- pyrochlore Lu₂Sn₂O₇: an estimate of Ce³⁺'s light (r2SCAN+U ΔSCF and a learned potential's force constants, scaled to measurement) estimated Ce³⁺ 5d→4f emission energy 2.89 eV
- tetragonal NaGdO₂ [No. 141]: an estimate of Ce³⁺'s light (PBEsol ΔSCF and a learned potential's force constants, scaled to measurement) estimated Ce³⁺ 5d→4f emission energy 2.83 eV
- tetragonal Sr₂AlO₃F [No. 129]: an estimate of Ce³⁺'s light (r2SCAN+U ΔSCF and a learned potential's force constants, scaled to measurement) estimated Ce³⁺ 5d→4f emission energy 3.26 eV
- monoclinic Sr₂Al₂SiO₇ [No. 4]: an estimate of Ce³⁺'s light (r2SCAN+U ΔSCF and a learned potential's force constants, scaled to measurement) estimated Ce³⁺ 5d→4f emission energy 3.48 eV
- monoclinic CaH₂P₂O₇ [No. 15]: an estimate of Ce³⁺'s light (r2SCAN+U ΔSCF and a learned potential's force constants, scaled to measurement) estimated Ce³⁺ 5d→4f emission energy 3.82 eV
- Ba4Zr3O10 [I4/mmm]: an estimate of Ce³⁺'s light (r2SCAN+U ΔSCF and a learned potential's force constants, scaled to measurement) estimated Ce³⁺ 5d→4f emission energy 3.22 eV
- orthorhombic Ca₄NF₅ [No. 71], site: Ca1: an estimate of Ce³⁺'s light (r2SCAN+U ΔSCF and a learned potential's force constants, scaled to measurement) estimated Ce³⁺ 5d→4f emission energy 1.88 eV
- Y3GaO6 [Cmc21]: an estimate of Ce³⁺'s light (r2SCAN+U ΔSCF and a learned potential's force constants, scaled to measurement) estimated Ce³⁺ 5d→4f emission energy 2.56 eV
- triclinic Sr₃Al₃N₅ [No. 2]: an estimate of Ce³⁺'s light (PBEsol ΔSCF and a learned potential's force constants, scaled to measurement) estimated Ce³⁺ 5d→4f emission energy 2.04 eV
- trigonal Sr₃Ga₃Ge₂SbO₁₄ [No. 150]: an estimate of Ce³⁺'s light (r2SCAN+U ΔSCF and a learned potential's force constants, scaled to measurement) estimated Ce³⁺ 5d→4f emission energy 3.14 eV
- orthorhombic BaSrZnS₃ [No. 62]: an estimate of Ce³⁺'s light (PBEsol ΔSCF and a learned potential's force constants, scaled to measurement) estimated Ce³⁺ 5d→4f emission energy 2.86 eV
- orthorhombic Ba₃Pb₂(BO₃)₃Br [No. 20]: an estimate of Ce³⁺'s light (r2SCAN+U ΔSCF and a learned potential's force constants, scaled to measurement) estimated Ce³⁺ 5d→4f emission energy 3.47 eV
- monoclinic Sr₃Al₂As₄ [No. 15]: an estimate of Ce³⁺'s light (r2SCAN+U ΔSCF and a learned potential's force constants, scaled to measurement) estimated Ce³⁺ 5d→4f emission energy 1.94 eV
- tetragonal Sr₅Al₃F₁₉ [No. 87]: an estimate of Ce³⁺'s light (r2SCAN+U ΔSCF and a learned potential's force constants, scaled to measurement) estimated Ce³⁺ 5d→4f emission energy 4.14 eV
- orthorhombic BaO₃ [No. 41]: an estimate of Ce³⁺'s light (PBEsol ΔSCF and a learned potential's force constants, scaled to measurement) estimated Ce³⁺ 5d→4f emission energy 2.06 eV
- cubic GdF₃ [No. 225]: an estimate of Ce³⁺'s light (r2SCAN+U ΔSCF and a learned potential's force constants, scaled to measurement) (remark: in a strongly distorted host) estimated Ce³⁺ 5d→4f emission energy 4.91 eV
- monoclinic Lu₂O₂(O₂) [No. 12]: an estimate of Ce³⁺'s light (r2SCAN+U ΔSCF and a learned potential's force constants, scaled to measurement) estimated Ce³⁺ 5d→4f emission energy 2.43 eV
- tetragonal SrGaAlS₄ [No. 125]: an estimate of Ce³⁺'s light (r2SCAN+U ΔSCF and a learned potential's force constants, scaled to measurement) estimated Ce³⁺ 5d→4f emission energy 3.07 eV
- Ca3MgTe4 [R-3m]: an estimate of Ce³⁺'s light (r2SCAN+U ΔSCF and a learned potential's force constants, scaled to measurement) estimated Ce³⁺ 5d→4f emission energy 2.41 eV
- tetragonal HeSr₃Al₂O₆ [No. 139]: an estimate of Ce³⁺'s light (r2SCAN+U ΔSCF and a learned potential's force constants, scaled to measurement) estimated Ce³⁺ 5d→4f emission energy 2.54 eV
- orthorhombic BaAl₂Se₄ [No. 66]: an estimate of Ce³⁺'s light (PBEsol ΔSCF and a learned potential's force constants, scaled to measurement) estimated Ce³⁺ 5d→4f emission energy 3.16 eV
- SrLaGaO4 [P212121]: an estimate of Ce³⁺'s light (r2SCAN+U ΔSCF and a learned potential's force constants, scaled to measurement) estimated Ce³⁺ 5d→4f emission energy 3.02 eV
- BaMg2Ga2N4 [Cm]: an estimate of Ce³⁺'s light (r2SCAN+U ΔSCF and a learned potential's force constants, scaled to measurement) estimated Ce³⁺ 5d→4f emission energy 2.25 eV
- TlLaP2S6 [P21/c]: an estimate of Ce³⁺'s light (PBEsol ΔSCF and a learned potential's force constants, scaled to measurement) estimated Ce³⁺ 5d→4f emission energy 3.28 eV
- monoclinic Na₃GdI₃Br₃ [No. 8]: an estimate of Ce³⁺'s light (r2SCAN+U ΔSCF and a learned potential's force constants, scaled to measurement) estimated Ce³⁺ 5d→4f emission energy 3.15 eV
- YAP (YAlO₃): an estimate of Ce³⁺'s light (r2SCAN+U ΔSCF and a learned potential's force constants, scaled to measurement) estimated Ce³⁺ 5d→4f emission energy 3.96 eV
- cubic CaY₂O₄ [No. 227]: an estimate of Ce³⁺'s light (r2SCAN+U ΔSCF and a learned potential's force constants, scaled to measurement) estimated Ce³⁺ 5d→4f emission energy 2.42 eV
- orthorhombic SrHgSiS₄ [No. 40]: an estimate of Ce³⁺'s light (PBEsol ΔSCF and a learned potential's force constants, scaled to measurement) estimated Ce³⁺ 5d→4f emission energy 2.93 eV
- calcite CaCO3 [R-3c]: an estimate of Ce³⁺'s light (r2SCAN+U ΔSCF and a learned potential's force constants, scaled to measurement) estimated Ce³⁺ 5d→4f emission energy 3.61 eV
- cubic Sr₂OsH₆ [No. 225]: an estimate of Ce³⁺'s light (PBEsol ΔSCF and a learned potential's force constants, scaled to measurement) estimated Ce³⁺ 5d→4f emission energy 3.02 eV
- tetragonal LaOBr [No. 129]: an estimate of Ce³⁺'s light (r2SCAN+U ΔSCF and a learned potential's force constants, scaled to measurement) estimated Ce³⁺ 5d→4f emission energy 3.20 eV
- orthorhombic Sr₂La₂O₅ [No. 64]: an estimate of Ce³⁺'s light (r2SCAN+U ΔSCF and a learned potential's force constants, scaled to measurement) estimated Ce³⁺ 5d→4f emission energy 2.26 eV